- SnS₂ in I4̄2d, (110) surface, 15.2 Å thick: MACE-MPA-0 (machine-learned potential) surface energy per unit area 0.42 J/m2
- Pt2Ni3Cu in P2/m, (001) surface, 6.2 Å film: DFT (LDA) surface energy per unit area 2.04 J/m2
- CaCu5-type LaCu₅, hafnium dopant on a lanthanum site, dopant: Hf, 16.7%: DFT (r2SCAN) a-axis lattice constant 5.081 Å, unit-cell parameter c 4.073 Å, average bond length at the dopant site (18 nearest neighbors) 3.067 Å, volumetric strain based on volume per atom -2.533 %
- PtNiSi₂ in Pmn2₁, (100) surface, 7.0 Å thick: DFT (PBE) N(E) within ~0.2 eV of E_F 0.409 states/eV per atom
- TiOBr in Pmmn, sheet, 2 ML: PBE+D3(BJ) (remark: doubtful) cleavage energy 0.37 J/m2
- L10 IrV in P4/mmm, (110) surface, 7.7 Å thick: DFT (PBEsol) workfunction 4.92 eV
- Al₂GeSiO₇ in Cm: revPBE computed band gap E_g 3.83 eV
- wulfenite (PbMoO4) in I41/a: PET-OMat-S (machine-learned potential) volume per atom 15.5 Å³ per atom [measured: volume = 14.88 Å³/atom (diffraction)]
- wurtzite GaSb, (101̄0) surface, 3.7 Å thick: DFT (PBEsol) ionization potential 4.95 eV [measured: GaSb (F-43m): ionisation energy = 4.8 eV (photoemission threshold)]
- HfTe₂ in P3̄m1, neutral oxygen interstitial, 27-site supercell, μ_Hf at the Hf-rich limit: MACE-MPA-0 (machine-learned potential) (remark: doubtful: it includes the strain energy of another functional's geometry) E_f -2.26 eV
- Heusler MnCo₂Si: PW91 total magnetic moment per atom 1.25 μ_B/atom [measured: saturation moment per atom = 1.25 μB (Heusler L2_1, low temperature magnetometry)]
- PbSnSTe in R3m, (112̄0) surface, 8.6 Å thick: WC computed minimum direct band gap 0.963 eV
- Nb₃CN₂ in P6₃22: DFT (PBEsol) formation energy per atom -1.10 eV/atom
- Si₅C₃ in Pm, neutral silicon monovacancy (site 2 of 5), 32-site supercell: GFN1-xTB (tight binding) N(E) within ~0.4 eV of E_F 0.244 states/eV per atom
- WMoSi4, (100) film, about 8 Å thick ({001} on the underlying tetragonal axes): DFT (PBE) a-axis lattice constant 3.226 Å, length of lattice vector b 6.451 Å, nearest-neighbor distance averaged over all atoms 2.546 Å, thickness d from the bottommost to the topmost atom 6.343 Å
- BaCuZnAs₂ in I4̄m2, strontium dopant on a barium site, on 1 of 5 sublattice sites: DFT (PBE) N(E) within ~0.4 eV of E_F 0.395 states/eV per atom
- FeB-type TiSi: DFT (PBE) N(E) within ~0.4 eV of E_F 0.405 states/eV per atom
- SnSi2 in P-1: PET-OMat-S (machine-learned potential) volume per atom 24.9 Å³ per atom
- KI in Fm-3m: DFT (PBEsol) volume per atom 42.7 Å³ per atom [measured: volume = 43.78 Å³/atom (diffraction)]
- Sr₂LaTaAs₄ in C2/m, (100) surface, 14.3 Å thick: DFT (r2SCAN) (remark: doubtful: it includes the strain energy of another functional's geometry) surface energy per unit area 1.24 J/m2
- ZnGeN₂ in P2₁/c, (010) surface, 6.4 Å thick: DFT (LDA) ionization potential 6.12 eV
- KNiFeAs₂ in I4̄m2, (100) surface, 5.7 Å thick: DFT (PBE) (remark: doubtful) workfunction 3.76 eV
- ScSbSeTe₂ in Cm, sheet, 1 ML: PBE+D3(BJ) electron affinity χ 4.54 eV
- Ge₃SSeTe in Cm: rev-vdW-DF2 (remark: doubtful: it includes the strain energy of another functional's geometry) formation energy per atom -0.26 eV/atom